Q: What does LDA give for scandium disilicide (space group Cmcm, orthorhombic)?
A: The average volume per atom is 15.9 Å^3/atom.
When ScSi2 (P6/mmm) is measured, the volume is 15.02 Å³/atom (diffraction).

Q: What does SevenNet-l3i5 (machine-learned potential) give for Ag$_{8}$Ga (space group I4/mmm, tetragonal)?
A: The average volume per atom is 17.9 Å^3/atom.

Q: What does PET-MAD-S 1.6 (machine-learned potential) give for Cs2La2SSe3 (space group P3m1) (+1.5% biaxial strain in the (0001) plane)?
A: The average volume per atom is 35.8 Å^3/atom.

Task: estimate the PBEsol result for Ag$_{2}$HgGeS$_{3}$Te (space group Cm, monoclinic) (+1.5% isotropic strain within the (001) plane).
Answer: average volume per atom 24.4 Å^3/atom

Q: What does PET-OMat-S (machine-learned potential) give for GaIn3As3Sb (space group Cm)?
A: The average volume per atom is 29.7 Å^3/atom.

Q: What does vdW-DF give for scheelite-type barium molybdate (-1.5% isotropic strain within the (001) plane)?
A: The average volume per atom is 17.7 Å^3/atom.
In experiments on unstrained BaMoO4 (I41/a), the volume is 16.67 Å³/atom (298 K, diffraction).

Q: What does HSEsol+SOC give for Cs$_{2}$AuCdI (space group P4/nmm, tetragonal)?
A: The average volume per atom is 45.1 Å^3/atom.

Task: estimate the PBEsol+U result for MgCd$_{2}$Nd (space group Fm$\bar{3}$m, cubic).
Answer: average volume per atom 24.9 Å^3/atom